formula  space group  system  method  result  measured
face-centered cubic Rh  -  -  CHGNet 0.3.0 (machine-learned potential)  G<sub>H</sub> 55.98 GPa; VRH-averaged elastic modulus E 155.2 GPa; elastic constant C<sub>11</sub> 273.2 GPa; elastic constant C<sub>12</sub> 203.8 GPa; elastic constant C<sub>44</sub> 77.12 GPa; isotropic Poisson ratio (VRH) 0.386  shear modulus = 150 GPa (fcc, 293 K), Young's modulus = 378.54 GPa, C11 = 413 GPa (single crystal), C12 = 193.5 GPa (single crystal, 300 K), C44 = 184.1 GPa (single crystal, 300 K), Poisson's ratio = 0.26 (polycrystal, 295 K)
CSiO4  F-43m  -  SevenNet-0 (machine-learned potential)  volume 13.7 Å³ per atom  -
NiPt  R-3m  +2% biaxial strain in the (0001) plane  PBE  volume 13.9 Å³ per atom  -
monoclinic Ga<sub>2</sub>In<sub>2</sub>P<sub>3</sub>As  #8  -  PET-OMat-S (machine-learned potential)  frequency of the lowest Γ-point optical mode (negative values denote imaginary frequencies) 46.72 1/cm  -